First-principles data

When Ga5AlAs6 (space group P-4m2) (at 6 GPa) is calculated with DFT (PBEsol), the atomic volume is 21 A^3/atom.
When HgZn5Se3Te3 (space group P3m1) is calculated with DFT (PBEsol) (remark: without LO-TO splitting), the highest optical phonon frequency at Γ is 231 cm^-1.
We ran DFT (PBE) on PbSnS2 (space group P4/mmm) and found that its bulk modulus B0 is 54 GPa.
When Sc2HfO5 (space group Cmc21) (-3.6% uniaxial strain along [100], other dimensions held) is calculated with MACE-MPA-0 (machine-learned potential), the strain energy Es is 13.92 meV atom⁻¹ and the uniaxial tensile stress (negative in compression) is -9.177 GPa.
We ran GLLB-SC on a freestanding sheet of ordered MoS1.5Se0.5 (+1% biaxial strain in its plane) (remark: doubtful) and found that its hole effective mass (harmonic mean over directions) is 0.566 mₑ.
We ran DFT (PBE) on NaLuS2 (sodium lutetium sulfide) (space group R-3m) (+2.4% shear strain between [1-100] and [11-20]) (remark: without LO-TO splitting) and found that its highest optical phonon frequency at Γ is 278 cm^-1.
When Ag3Al5 (space group P4/mmm) is calculated with PET-OMAD-S (machine-learned potential) (remark: without LO-TO splitting), the highest optical phonon frequency at Γ is 275 cm^-1.
When In2BAlN4 (space group Cm) is calculated with PBE0, the computed minimum direct band gap is 2.355 eV.
We ran DFT (PBE) on Al (aluminium) and found that its density of states N(E) averaged over approximately EF ± 0.2 eV is 0.388 states/eV per atom, its average Fermi velocity is 14.99 10⁵ m/s, its shear modulus (VRH average) is 32.36 GPa, its Hill-averaged Young's modulus is 85.35 GPa, its elastic stiffness constant C11 is 115.2 GPa and its elastic stiffness constant C12 is 60.05 GPa. When it is measured, the shear modulus is 26 GPa (bulk), the Young's modulus is 69 GPa (wire), the C11 is 106.8 GPa (fcc, 298 K) and the C12 is 62.2 GPa (fcc, single crystal, 298 K).
We ran DFT (PBEsol) on ordered Ta0.2Nb0.8N (space group R-3m) and found that its density of states N(E) averaged over approximately EF ± 0.2 eV is 0.475 states/eV per atom.
When ordered Sn0.25Ge0.75 (space group R3m) (+2% biaxial strain in the (11-20) plane) is calculated with PBE+D3(BJ), the atomic volume is 27 A^3/atom.
When CdI2-type hafnium(IV) sulfide is calculated with hybrid DFT (HSE06), the computed minimum direct band gap is 2.762 eV.
When tetragonal zirconium oxide (at 1.5 GPa) is calculated with GW (G0W0 from LDA) (remark: doubtful: the result may have an error that comes from the set-up or the analysis), the computed band gap is 5.7 eV. In the lab, ZrO2 (tetragonal, P42/nmc) at ambient pressure shows a band gap of 5.8 eV.
When Ge7C (space group P3m1) is calculated with DFT (LDA), the atomic volume is 20 A^3/atom.
We ran TPSS on NbW3Se8 (space group Imm2) (+1.5% shear strain between [001] and [010]) (remark: doubtful) and found that its density of states N(E) averaged over approximately EF ± 0.4 eV is 0.263 states/eV per atom.
When K2TlCrF6 (space group Fm-3m) is calculated with PBE+U, the atomic volume is 19 A^3/atom.
We ran DFT (PBEsol) on Fe2Co5Ni (space group P4/mmm) (+2% uniaxial strain along [001], other dimensions held) and found that its density of states N(E) averaged over approximately EF ± 0.2 eV is 1.129 states/eV per atom, its degree of spin polarisation around EF is -65.62 %, its largest local magnetic moment (spin contribution) is 2.409 μ_B, its strain energy Es is 3.702 meV atom⁻¹ and its uniaxial tensile stress (negative in compression) is 5.839 GPa.
We ran PBEsol+D3(BJ) on AgCuPdSn (space group R3m) (at 9 GPa) and found that its density of states N(E) averaged over approximately EF ± 0.2 eV is 0.320 states/eV per atom.
When B2 cobalt monoaluminide (space group Pm-3m) (+1% uniaxial strain along [111]) is calculated with LDA (VWN), the density of states N(E) averaged over approximately EF ± 0.2 eV is 0.467 states/eV per atom and the average Fermi velocity is 3.098 10⁵ m/s.
We ran DFT (r2SCAN) on KNi2Se2 (space group I4/mmm) (+2% biaxial strain in the (001) plane) (remark: without LO-TO splitting) and found that its highest optical phonon frequency at Γ is 220 cm^-1.
When In2NSb (space group P-4m2) is calculated with PBE+D3(BJ) (remark: without LO-TO splitting), the highest optical phonon frequency at Γ is 390 cm^-1.
When ordered PbZr0.5Hf0.5O3 (space group P4mm) is calculated with MACE-MPA-0 (machine-learned potential), the atomic volume is 15 A^3/atom.
When FeCoB2 (space group Amm2) is calculated with WC, the magnetic moment is 0.2 μB per atom.
We ran LAK on Na2MoO4 (disodium molybdate) (space group Fd-3m) (-1% uniaxial strain along [001]) and found that its atomic volume is 13 A^3/atom. Measurements on unstrained Na2MoO4 (Fd-3m) find a volume of 13.50 Å³/atom (298 K, diffraction).